Simulation summary

Compound  Space group  System  Functional  Result  experiment
tetragonal Ag5Hf  P4/mmm, #123  +2% biaxial strain in the (001) plane, other dimensions held  HSEsol  computed band gap 0.00 eV  -
monoclinic SrO2  C2/c, #15  -  SCAN+rVV10  volume per atom 14.8 Å^3/atom  SrO2 (I4/mmm): volume = 13.76 Å³/atom (diffraction)
tetragonal SnCdSe2  P4/mmm, #123  on the lattice of CdPbSe2  DFT (r2SCAN)  mean distance to the closest neighbouring atom 2.974 angstrom; average Sn-site bond length (6 nearest neighbors) 2.974 angstrom  -
Ta4GaC2As  P-6m2  -  hybrid DFT (HSE06)  computed band gap 0.00 eV  -
rhombohedral Sr2CN2O  R-3m, #166  -  DFT (PBEsol)  bulk modulus 75 GPa  -
orthorhombic GaCd2NaSe2S2  Fmm2, #42  -  DFT (r2SCAN)  average distance between Se and its 4 nearest neighbours 2.631 angstrom  -
rhombohedral Ta2CaBa2O8  R-3m, #166  -  DFT (r2SCAN)  computed band gap 4.89 eV  -
rhombohedral KCO3  R-3c, #167  -  SevenNet-l3i5 (machine-learned potential)  G_Hill 7.00 GPa; polycrystalline Young's modulus (Hill) 18.28 GPa; elastic stiffness c11 25.68 GPa; elastic stiffness c12 10.27 GPa; elastic stiffness c13 11.86 GPa; elastic stiffness c33 22.02 GPa  -